Calculated properties

the lithium calcium aluminum carbide LiCa$_2$AlC$_2$ [Ibam] was studied in r²SCAN+rVV10, where its heat of formation equals -0.02 eV atom⁻¹. YRh2Si [R-3m] was studied in r²SCAN+rVV10, from the Fermi surface, where its average Drude plasma frequency equals 3.69 eV. Within r2SCAN meta-GGA, ThGe$_2$As$_4$ [Cccm] is found to have a cell volume per atom of 24.7 Å³/atom. Within DFT (PBEsol), intermetallic TcIr$_3$PtBe$_3$ [P4mm] is found to have a cell volume per atom of 11.6 Å³/atom. Within r2SCAN meta-GGA, the cesium scandium titanium oxide CsScTi$_2$O$_6$ [Imm2] is found to have a crystallographic density D$_x$ of 4.07 g/cm3, an energy relative to competing phases of 24 meV atom⁻¹ and a cohesive energy (E$_{coh}$) of 6.38 eV atom⁻¹. When BPS4 (I222) is measured, the volume is 22.15 Å³/atom (diffraction). Within r2SCAN meta-GGA, boron thiophosphate (BPS$_4$) [I222] is found to have a cell volume per atom of 23.8 Å³/atom. the rubidium magnesium titanium oxide Rb$_2$MgTiO$_4$ [Cc] was studied in r²SCAN+rVV10, where its total magnetic moment per atom equals 0.00 μ_B/atom. the sodium lithium zinc bromide NaLiZnBr$_4$ [Pna2$_1$] was studied in r²SCAN+rVV10, where its crystallographic density D$_x$ equals 3.40 g/cm3 and its cohesive energy (E$_{coh}$) equals 2.89 eV atom⁻¹.